Calculated properties

Task: estimate the PET-OMAD-S (machine-learned potential) result for BaHInSi (P3m1).
Answer: atomic volume 22.5 Å^3/atom

Q: What does PET-OMat-S (machine-learned potential) give for Ni3Ge (P63/mmc) (-2.4% uniaxial strain along [1-100])?
A: The atomic volume is 11.3 Å^3/atom.

Task: estimate the PBEsol result for Ru2TiW (Cmcm).
Answer: atomic volume 14.4 Å^3/atom

Q: What does MACE-MPA-0+D3(BJ) (machine-learned potential) give for Al2CaSe2Te2 (Pnc2)?
A: The atomic volume is 27.8 Å^3/atom.

Q: What does r2SCAN give for ScMnFe3Co (R3m)?
A: The atomic volume is 13.6 Å^3/atom.

Task: estimate the vdW-DF-cx result for Ag3AuLa2 (Pmm2) (pressurized to 1 GPa).
Answer: atomic volume 22.8 Å^3/atom

Q: What does HSE06 give for Ag3InSb2 (I4/mmm)?
A: The atomic volume is 24.0 Å^3/atom.

Task: estimate the HSE06 result for Li5Pd (P-62m).
Answer: atomic volume 16.2 Å^3/atom

Q: What does PBEsol give for ordered In0.5Ga0.5P (P3m1) (pressurized to 1 GPa)?
A: The atomic volume is 22.4 Å^3/atom.

Task: estimate the LDA result for Ba2AuCuP2 (P-6m2).
Answer: atomic volume 23.3 Å^3/atom

Q: What does rev-vdW-DF2 give for AlInS4Zn (I-4)?
A: The atomic volume is 22.4 Å^3/atom.

Q: What does r2SCAN give for Pd2PtTi (P4/mmm)?
A: The atomic volume is 14.9 Å^3/atom.

Q: What does r2SCAN give for C5Si4V (P3m1)?
A: The atomic volume is 10.6 Å^3/atom.

Task: estimate the TM result for C4HfVW2 (P4/mmm).
Answer: atomic volume 10.4 Å^3/atom

Q: What does PBEsol give for WC-type niobium nitride (P-6m2) (uniaxial [11-20] strain of -3%)?
A: The atomic volume is 10.5 Å^3/atom.
Experiment gives unstrained NbN (P-6m2) a volume of 10.44 Å³/atom (diffraction).

Task: estimate the PET-MAD-S 1.6 (machine-learned potential) result for wurtzite magnesium telluride (+3% (0001) biaxial strain).
Answer: atomic volume 35.0 Å^3/atom
In experiments on unstrained MgTe (P63mc), the volume is 33.00 Å³/atom (diffraction).

Q: What does TM give for PbTe4Zn3 (P-43m)?
A: The atomic volume is 32.2 Å^3/atom.

Task: estimate the PBEsol result for B2La2NiPdRh4 (I4/mmm).
Answer: atomic volume 14.9 Å^3/atom

Q: What does r2SCAN give for AsCl2IZn3 (Pm)?
A: The atomic volume is 27.3 Å^3/atom.

Task: estimate the r2SCAN result for Be2CdZn2S5 (R3m) (+2% biaxial strain in the (11-20) plane).
Answer: atomic volume 19.0 Å^3/atom

Task: estimate the LDA result for TaRuSb (F-43m) (+2.4% uniaxial strain along [001]).
Answer: atomic volume 18.8 Å^3/atom

Q: What does PET-OMAD-S (machine-learned potential) give for Bi4CdGa4Se (R3m)?
A: The atomic volume is 31.0 Å^3/atom.

Q: What does rev-vdW-DF2 give for Sr4AsI5 (C2/m)?
A: The atomic volume is 41.6 Å^3/atom.

Task: estimate the r2SCAN result for C3NbTaTi (P-3m1).
Answer: atomic volume 10.9 Å^3/atom

Q: What does GFN1-xTB (tight binding) give for ordered Ge0.5Sn0.5 (Pmna)?
A: The atomic volume is 28.3 Å^3/atom.

Q: What does PBEsol give for C2N4NbZr5 (P-6m2)?
A: The atomic volume is 11.8 Å^3/atom.

Q: What does PBEsol give for K2O8PbSe2 (R-3m) (-0.8% (11-20) biaxial strain)?
A: The atomic volume is 15.1 Å^3/atom.

Q: What does LDA give for ordered K0.5Rb0.5O (Imm2)?
A: The atomic volume is 18.7 Å^3/atom.

Q: What does PBEsol give for Cu2GeTe4Zn (I-4)?
A: The atomic volume is 26.6 Å^3/atom.

Q: What does PET-OMat-S (machine-learned potential) give for YZrFeAl3 (R3m)?
A: The atomic volume is 17.9 Å^3/atom.

Q: What does LDA give for chalcopyrite-type zinc silicon phosphide?
A: The atomic volume is 18.4 Å^3/atom.

Q: What does GFN1-xTB (tight binding) give for rocksalt gallium nitride (Fm-3m) (-2% (111) biaxial strain)?
A: The atomic volume is 10.7 Å^3/atom.
When unstrained GaN (P63mc) is measured, the volume is 11.52 Å³/atom (diffraction).